Calculated properties

TiNiGe (No. 189); MACE-MPA-0 (machine-learned potential); frequency of the lowest Γ-point optical mode (negative values denote imaginary frequencies) 96.79 1/cm
TiPtZnIn (No. 216); optB88-vdW; atomic volume 16.9 Å³/atom
SnPbSeTe (No. 5); PET-OMat-S (machine-learned potential); formation enthalpy -0.41 eV/atom
HfZr3C4 (No. 221), in the HfNb3C4 lattice; HSE06 hybrid DFT; density of states within about 0.2 eV of the Fermi energy 0.079 states/eV per atom
Sr2TaNbF14 (No. 6), ε_biax = -0.75% in the (001) plane; r2SCAN meta-GGA (remark: without LO-TO splitting); highest optical phonon frequency at Γ 662 1/cm
CuC2N2S2 (No. 2); HSE06+D3(BJ) (remark: not the ground state); formation enthalpy 0.25 eV/atom
Ga2SnGeSe2 (R3m); LC-ωPBE; calculated minimum direct band gap 3.394 eV
BaSrMgMoO6 (F-43m), at 20 GPa; TASK; calculated minimum direct band gap 3.056 eV
CuSnSb (No. 156); SCAN+rVV10 (remark: doubtful: it includes the strain energy of another functional's geometry); formation enthalpy 0.07 eV/atom
silicon diselenide (SiSe2) (No. 186); rVV10; frequency of the lowest Γ-point optical mode (negative values denote imaginary frequencies) 24.82 1/cm
ZrVSe2Te2 (No. 156); rSCAN; density of states within about 0.2 eV of the Fermi energy 0.468 states/eV per atom; spin polarization near the Fermi level 62.08 %; maximum local spin moment 1.586 Bohr magnetons
MnCoSe2 (No. 115); LDA (VWN) (remark: doubtful); density of states within about 0.2 eV of the Fermi energy 1.082 states/eV per atom; mean Fermi speed 1.539 10⁵ m/s; spin polarization near the Fermi level -22.99 %; maximum local spin moment 2.302 Bohr magnetons
PbAl2S4 (I422); GGA-PBEsol; c13 23.69 GPa; c33 127.9 GPa; c44 26.04 GPa; Poisson's ratio (Hill) 0.265; isotropic aggregate VP 4.325 km s⁻¹; S-wave velocity of the polycrystalline material 2.445 km s⁻¹
ScIr2Ga (Fm-3m), +1% biaxial strain in the (110) plane; GGA-PBEsol; frequency of the lowest Γ-point optical mode (negative values denote imaginary frequencies) 148.7 1/cm
dimanganese nitride (Mn2N) (No. 194), ε_biax = +2.4% in the (0001) plane; TPSS; atomic volume 9.0 Å³/atom
hexagonal zinc telluride (No. 186); r2SCAN+D3(BJ); calculated minimum direct band gap 1.987 eV; vs experiment: ZnTe (P63mc): band gap 2.3 eV (nanostructure, micro-photoluminescence of single nanowires at room temperature)